Simulation summary

At the PBE level, CuTlO2 in P63/mmc, no. 194 (under an applied pressure of 12 GPa) shows a volumetric mass density of 8.704 g/cm3, a nearest-neighbor distance averaged over all atoms of 1.908 Å and a smallest separation between any copper atom and another atom of 1.794 Å. According to GW (G0W0 from PBEsol), GeTiO3 in P4mm, no. 99 has a calculated energy band gap of 2.81 eV. According to vdW-DF-cx, Sr4AlVO8 in C2/m (remark: doubtful) has an electron band mass of 1.57 m₀. According to r2SCAN, stannite Cu2CdSnS4 in I-42m (+2.4% biaxial strain in the (001) plane, other dimensions held) has a calculated minimum direct energy gap of 0.166 eV. Experimentally, unstrained Cu2CdSnS4 (I-42m) has a band gap of 1.41 eV. At the PBEsol level, TiTaSi4 in Amm2, no. 38 shows a cell length a of 3.575 Å, a b-axis lattice constant of 3.529 Å, a unit-cell parameter c of 13.56 Å, a volumetric mass density of 6.622 g/cm3, a nearest-neighbor distance averaged over all atoms of 2.503 Å and a shortest Ta nearest-neighbour distance of 2.609 Å. At the PBEsol level, ReMoO6 in P4/nmm, no. 129 shows a DOS near EF (about ±0.4 eV) of 0.169 states/eV per atom. According to PBE, Cr3Si-type Mo3Pt (under biaxial strain of +2% in the (111) plane) has an E_strain of 8.296 meV atom⁻¹ and a mean biaxial stress (tension positive) of 4.415 GPa. According to PBEsol+D3(BJ), CsPbI2Br perovskite in P4/mmm, no. 123 has a hole conductivity effective mass (directional harmonic mean) of 0.101 m₀. According to PBE+D3(BJ), HfSnS4 in C2/m, no. 12 (uniaxial strain ε = -2.4% along [001]) has a longest Hf bond length in the first coordination shell of 2.563 Å and a ⟨ε⊥⟩ of 0.637 %. According to PBE, ordered LiTa0.5Nb0.5O3 in R-3, no. 148 (under biaxial strain of -4.5% in the (11-20) plane) has an E_strain of 49.26 meV atom⁻¹ and a mean biaxial stress (tension positive) of -16.66 GPa. According to PET-OMAD-S (machine-learned potential), Ag2Br3 in R-3c, no. 167 has an E_f of -0.37 eV/atom. At the PBE level, CaCdSn6S8 in P-42m, no. 111 shows an electron band mass of 0.54 m₀. At the r²SCAN+rVV10 level, wurtzite indium antimonide shows a minimum optical phonon frequency ω_min at the Γ point (imaginary modes negative) of 28.49 1/cm. According to PBE, AuZn3 in R-3m, no. 166 has a DOS near EF (about ±0.2 eV) of 0.275 states/eV per atom and a mean Fermi velocity ⟨vF⟩ of 10.19 10⁵ m/s. At the WC level, rutile tin dioxide in P42/mnm, no. 136 (under an applied pressure of 4 GPa) shows a calculated energy band gap of 0.50 eV. In the lab, SnO2 (P42/mnm) shows a band gap of 3.5 eV (n-type electrode). According to optB88-vdW, D022 MoAl3 has a V/N of 15.4 Å³/atom. Experimentally, MoAl3 (Cm) has a volume of 15.11 Å³/atom (diffraction). According to PBE, Al8C3Si3 in Cm, no. 8 has a DOS near EF (about ±0.4 eV) of 0.190 states/eV per atom. At the PBE level, LiY3Pd2Hg2 in R-3m shows a DOS near EF (about ±0.2 eV) of 0.765 states/eV per atom. At the PBEsol level, BaZnOS in Cmcm (+2.4% biaxial strain in the (100) plane) shows a longest S bond length in the first coordination shell of 2.306 Å and a strain perpendicular to the (100) plane of -1.338 %. According to PBE, NiCuAl2 in P-6m2, no. 187 (in the unit cell of AgCuAl2) has a c-axis resistivity–mean free path product of 10.64 10⁻¹⁶ Ω m². At the GW (G0W0 from PBE) level, monoclinic InSe in C2/m shows a calculated energy band gap of 1.02 eV. In the lab, InSe (rhombohedral, R3m) shows a band gap of 1.32 eV (indirect). At the LDA level, IrCoAl2 in Fm-3m, no. 225 shows a DOS near EF (about ±0.2 eV) of 0.397 states/eV per atom and a mean Fermi velocity ⟨vF⟩ of 3.643 10⁵ m/s. At the rSCAN level, a sheet of CrFeBr6 (-0.8% biaxial strain in its plane) (remark: not the ground state) shows a maximum local spin moment of 3.906 μ_B. According to PBE+D3, AlBNAs in P-6m2, no. 187 (under an applied pressure of 1.5 GPa) has a V/N of 14.9 Å³/atom. According to PBEsol, FeGe2 (iron digermanide) in Fmmm, no. 69 ((001) plane strained biaxially by +2%, remaining dimensions unchanged) has a net magnetization of 0.00 μ_B/atom. At the r²SCAN+rVV10 level, NbW2Mo3 in Cmm2 (-1.5% biaxial strain in the (010) plane) shows a DOS near EF (about ±0.2 eV) of 0.454 states/eV per atom. According to PBE, Co2OS in P-6m2 (at 5 GPa) has a mean Fermi velocity ⟨vF⟩ of 1.896 10⁵ m/s. At the r2SCAN level, Pb2NbSnO6 in I4/m, no. 87 shows a calculated energy band gap of 0.00 eV. According to r2SCAN, K2ScTa2O8 in P4/mmm, no. 123 (remark: doubtful: it includes the strain energy of another functional's geometry) has an E_f of -2.53 eV/atom. At the PET-MAD-S 1.6 (machine-learned potential) level, LiBiCl6 in R-3, no. 148 shows an E_f of -0.99 eV/atom. At the PBE level, CoPdNi2 in Pmm2, no. 25 shows a net magnetization of 0.87 μ_B/atom. According to PBE, AlN in Fm-3m has a V/N of 8.4 Å³/atom. Experiment gives AlN (P63mc) a volume of 10.43 Å³/atom (diffraction).